[r²SCAN] omeiite (OsAs2): volume = 17.1 Å³/atom; vs experiment: volume 16.66 Å³/atom (298 K, diffraction)
[HSE06@PBE] tetragonal ordered Ge0.5Si0.5O2 (I4_1md, No. 109), using the SnSiO4 cell parameters: calculated smallest direct gap = 2.526 eV
[r2SCAN+D3(BJ)] In3Ga2AlSb6 (C2): energy of formation = -0.20 eV/atom
[PBE] orthorhombic HfSi2O6 (C222, No. 21): mean electron mass = 0.58 m_e